SnKScS₄ (Imma, orthorhombic)
functional: HISS
calculated smallest valence-to-conduction band gap at the same k-point: 1.703 eV

CdMg₂S₂Te (Cmc2₁, orthorhombic), (001) biaxial strain, ε = +3%
functional: r2SCANh
calculated smallest valence-to-conduction band gap at the same k-point: 3.124 eV

CH₆BF₄N₃ (R3m, rhombohedral), at a pressure of 2 GPa
functional: rVV10
calculated smallest valence-to-conduction band gap at the same k-point: 5.526 eV
measured: CH6BF4N3 (R3m) at ambient pressure: optical gap = 6.42 eV (UV transmission cut-off edge)

rhombohedral BiBaO₃
functional: HSE06
calculated smallest valence-to-conduction band gap at the same k-point: 2.051 eV

In2AlGaS4 (C2)
functional: HSE06
calculated smallest valence-to-conduction band gap at the same k-point: 1.294 eV

antifluorite Rb₂O, at a pressure of 1 GPa
functional: optB88-vdW
calculated smallest valence-to-conduction band gap at the same k-point: 2.366 eV

CsRb2CdF5 (Immm), -2.25% biaxial strain in the (100) plane
functional: r2SCAN0
calculated smallest valence-to-conduction band gap at the same k-point: 7.645 eV

ZrHgCu₂S₂Te₂ (C2, monoclinic), -0.75% uniaxial strain parallel to [001]
functional: revPBE0
calculated smallest valence-to-conduction band gap at the same k-point: 1.819 eV

CClN (I4mm, tetragonal), at a pressure of 1.5 GPa
functional: DD-PBE0
calculated smallest valence-to-conduction band gap at the same k-point: 8.946 eV

TiSSe (I2₁2₁2₁, orthorhombic), +2% uniaxial strain parallel to [010]
functional: LDA
calculated smallest valence-to-conduction band gap at the same k-point: 1.336 eV

Ge₂Sn₂TeSSe₂ (Cm, monoclinic), at a pressure of 2 GPa
functional: HSE06
calculated smallest valence-to-conduction band gap at the same k-point: 0.720 eV

SnH₃BrClF (Pnma, orthorhombic)
functional: LDA
calculated smallest valence-to-conduction band gap at the same k-point: 2.454 eV

HfZrTi2Se8, sheet, +1% uniaxial strain in its plane, at right angles to a shortest lattice vector, other dimensions held
functional: N12-SX
calculated smallest valence-to-conduction band gap at the same k-point: 0.656 eV

Hf₂TiS₃Se₃ (R3, rhombohedral)
functional: HSE06
calculated smallest valence-to-conduction band gap at the same k-point: 1.578 eV
hole effective mass (harmonic mean over directions): 0.275 m_0

TaNbO5 (Pm), at 10 GPa
functional: WC
calculated smallest valence-to-conduction band gap at the same k-point: 3.078 eV

Zr₂TiHfS₈ (C2, monoclinic)
functional: r2SCAN+D3(BJ)
calculated smallest valence-to-conduction band gap at the same k-point: 1.012 eV

InBi₂S₄I (C2/m, monoclinic), (001) in-plane biaxial strain of +3%, no out-of-plane cell relaxation
functional: HSE06
calculated smallest valence-to-conduction band gap at the same k-point: 1.867 eV

SrPbHf2O6 (Imm2), +1.5% biaxial strain in the (100) plane
functional: HSE06
calculated smallest valence-to-conduction band gap at the same k-point: 4.974 eV
optical transition energy (median): 8.832 eV
total energy per atom referenced to zero strain: 5.890 meV per atom
average in-plane stress (σ_xx + σ_yy)/2 (tensile > 0): 4.715 GPa

AlGaIn₂O₆ (Cm, monoclinic), (010) biaxial strain, ε = -0.5%
functional: PBE0@PBE
calculated smallest valence-to-conduction band gap at the same k-point: 4.282 eV

C10H10F4N2Zn (P21/c)
functional: LDA
calculated smallest valence-to-conduction band gap at the same k-point: 2.733 eV

BiScBa₂O₂Te₃ (Cm, monoclinic)
functional: HSE06
calculated smallest valence-to-conduction band gap at the same k-point: 2.707 eV

ST12 C
functional: HSE06
calculated smallest valence-to-conduction band gap at the same k-point: 6.882 eV
measured: C (Fd-3m): smallest direct gap = 7.06 eV (extrapolated to 0 K, by spectroscopic ellipsometry, on type IIa diamond, or 7.14 eV by another analysis of the spectra)

Bi₂Te₃ (P-3m1, trigonal), (0001) biaxial strain, ε = +2%
functional: PBE0
calculated smallest valence-to-conduction band gap at the same k-point: 1.513 eV
measured: unstrained Bi2Te3 (R-3m): smallest direct gap = 0.18 eV

LuSbO₄ (P2/c, monoclinic), using the LuBiO₄ cell parameters
functional: r2SCAN
remark: doubtful
calculated smallest valence-to-conduction band gap at the same k-point: 2.433 eV

BaSrO4 (C2/m), at 8 GPa
functional: HSE06
calculated smallest valence-to-conduction band gap at the same k-point: 4.152 eV
optical transition energy (median): 11.92 eV

SnMn₂Se₄ (I-42m, tetragonal)
functional: HSE06
calculated smallest valence-to-conduction band gap at the same k-point: 1.910 eV
largest single-site spin moment (m_max): 4.347 Bohr magnetons

rocksaline WMgN₂
functional: MN12-SX
calculated smallest valence-to-conduction band gap at the same k-point: 2.556 eV

F (C2/m, monoclinic)
functional: HSE06+D3(BJ)
calculated smallest valence-to-conduction band gap at the same k-point: 6.560 eV

C24H14N2O2Se2 (P21/c)
functional: rVV10
calculated smallest valence-to-conduction band gap at the same k-point: 0.823 eV

ZrAl₄GeS₁₀ (Amm2, orthorhombic), (100) biaxial strain, ε = +0.5%
functional: HSE06
calculated smallest valence-to-conduction band gap at the same k-point: 1.622 eV

W₃S₂Se₂Te₂ (P3m1, trigonal), at a pressure of 1 GPa
functional: LDA
calculated smallest valence-to-conduction band gap at the same k-point: 1.518 eV

C2Cl3N (Cmc21), at 3 GPa
functional: HSE06+D3
calculated smallest valence-to-conduction band gap at the same k-point: 6.019 eV
hole effective mass (harmonic mean over directions): 1.762 m_0